Simulation summary

| crystal | symmetry | case | functional | remark | result | lab value |
|---|---|---|---|---|---|---|
| ordered InP<sub>0.5</sub>As<sub>0.5</sub> | Pm, No. 6 | - | PBE0 | - | computed band gap 1.49 eV | - |
| (100)-oriented ordered Ga<sub>0.2</sub>Al<sub>0.8</sub>As surface | Imm2, No. 44 | 8.0 Å thick layer | rSCAN | doubtful: it includes the strain energy of another functional's geometry | surface energy 0.82 J/m² | - |
| Mo2S3Se | Pmn21 | - | HSE06@PBE | - | computed band gap 1.20 eV | Mo2S3Se (alloy, P63/mmc): optical gap = 1.79 eV (1 layer, photoluminescence) |
| Sb2SSeTe | R3m | sheet, 3 layers | LDA | doubtful | electron affinity 5.53 eV | - |
| Mg4ZnO5 | C2/m | (100) surface, 17.2 Å film | GGA-PBEsol | - | surface energy 3.08 J/m² | - |
| Li4Fe4PAs3 | Amm2 | Au substituting for Li (next to 5 As and 4 Fe), 12.5% Au | GGA-PBEsol | - | density of states within about 0.4 eV of the Fermi level 0.577 states/eV per atom | - |
| Ti2InC | P63/mmc | (11-20) surface, 4.7 Å film | GGA-PBEsol | - | computed band gap 0.00 eV | bulk Ti2InC (P63/mmc): band gap = 0 eV (a metal, no gap) |
| HfSiO4 | F-43m | (110) surface, 8.7 Å film | MACE-MPA-0 (machine-learned potential) | - | surface energy 1.44 J/m² | - |
| Pt1 Se1 Te1 | P3m1, No. 156 | Br substituting for Se, sublattice concentration 1/9 | rev-vdW-DF2 | - | density of states within about 0.4 eV of the Fermi level 0.354 states/eV per atom | - |
| Si2 Sn1 | P3m1, No. 156 | Al substituting for Si (site 6 of 8), sublattice concentration 1/32 | PET-OMat-S (machine-learned potential) | - | substitution energy 0.04 eV | - |
| (100)-oriented O3 Sc2 surface | C2/m, No. 12 | 22.6 Å thick layer | GGA-PBE | doubtful: it includes the strain energy of another functional's geometry | surface energy 1.01 J/m² | - |
| MgZnO2 | P4/mmm | - | WC | doubtful: it includes the strain energy of another functional's geometry | energy of mixing from MgO and ZnO in the Fm-3m structure -9.175 meV/atom | - |
| Ag1 Co3 In4 Ni3 Pd1 | Pm, No. 6 | - | SevenNet-0 (machine-learned potential) | doubtful: the cell and its end members may not have kept one structure | energy of mixing from PdNi6AgIn4 and PdCo6AgIn4 in the Pmm2 structure 18.61 meV/atom | - |
| H2FeO2 | P-3m1 | sheet, 3 layers | HSE03 | doubtful | net moment 0.80 μB per atom | - |
| In1 O3 Sc1 | R-3, No. 148 | - | MACE-MPA-0 (machine-learned potential) | - | shear modulus (Hill average) 70.43 GPa; Young's modulus (Hill average) 184.5 GPa; elastic constant C11 273.5 GPa; elastic constant C12 134.7 GPa; elastic constant C13 104.6 GPa; elastic constant C33 232.8 GPa | - |
| gamma-Mg<sub>2</sub>SiO<sub>4</sub> | - | neutral Mg monovacancy, supercell of 56 atoms | GGA-PBE | - | mean outward shift of the defect site's first shell of neighbours 0.099 Å; largest shift of a host atom 0.146 Å | - |
| (11-20)-oriented La2 S1 Se2 surface | P-6m2, No. 187 | 9.3 Å thick layer | r²SCAN | - | computed smallest direct gap 1.549 eV | - |
| (11-20)-oriented ordered Cd<sub>0.5</sub>Hg<sub>0.5</sub>S surface | P3m1, No. 156 | 8.4 Å thick layer | SevenNet-0 (machine-learned potential) | - | surface energy 0.21 J/m² | - |
| WSTe | P-6m2 | neutral S vacancy, 24-atom cell | HSEsol | doubtful: the step to a band edge, which was taken from another method's bands, may not hold here | computed gap between filled and empty levels 0.000 eV | - |
| ordered ScGa<sub>0.5</sub>Al<sub>0.5</sub>O<sub>3</sub> | Cm, No. 8 | - | MACE-MPA-0 (machine-learned potential) | - | bulk modulus 146 GPa | - |
| half-Heusler LiMgBi | - | neutral Bi monovacancy, supercell of 24 atoms | HSE | doubtful: the moment doesn't fit the electron count, so bands are partly filled on this k-mesh | computed gap between filled and empty levels 0.000 eV; net spin moment of the cell 0.750 μB; largest spin moment on one atom 0.024 μB | - |
| C2 Nb1 V1 | P-6, No. 174 | - | PET-OMAD-S (machine-learned potential) | - | bulk modulus 252 GPa | - |
| Ge2 Hf1 Pt1 | Pmn2<sub>1</sub>, No. 31 | - | r2SCAN+rVV10+SOC | - | density of states within about 0.2 eV of the Fermi level 0.333 states/eV per atom | - |
| ordered WS<sub>1.5</sub>Se<sub>0.5</sub> | P3m1, No. 156 | vanadium substituting for W (next to 6 S), 25% V doping | r2SCAN+rVV10 | - | computed gap between filled and empty levels 0.000 eV | - |